Calculated properties

1. defect chalcopyrite HgIn2Te4 in I-4: r2SCAN+rVV10 volume per atom 35.1 Å³/atom [lab value: volume 33.81 Å³/atom (diffraction)]
2. ZnGaAlSiN4 in Pc, No. 7: hybrid DFT (HSE06) calculated minimum direct energy gap 4.83 eV, calculated band gap including spin-orbit coupling 4.72 eV, density 4.83 g/cm³, decomposition energy ΔE_d (compound minus competing phases) 0 meV atom⁻¹
3. Zn3Ge5Re4O6N10 in Cm: DFT (r2SCAN) G 120 GPa, E 309 GPa
4. K2SrNi4Ge4 in I4/mmm, No. 139: r2SCAN+rVV10 G 17 GPa, E 39 GPa
5. ordered Cs0.125K0.875Si in Pa-3, No. 205: r2SCAN+rVV10 density 1.96 g/cm³, decomposition energy ΔE_d (compound minus competing phases) 40 meV atom⁻¹, cohesive energy (E_coh) 2.97 eV atom⁻¹
6. Mg2MnN2 in P-3m1, No. 164: r2SCAN+rVV10 density 3.90 g/cm³, decomposition energy ΔE_d (compound minus competing phases) 170 meV atom⁻¹, cohesive energy (E_coh) 4.03 eV atom⁻¹
7. Ta36InSi17C18 in P-6m2, No. 187, (0001) slab: DFT (r2SCAN) specific surface energy 2.18 J m⁻²
8. HfSnO4 in P2/m, No. 10, (50-1) slab: DFT (r2SCAN) specific surface energy 1.26 J m⁻²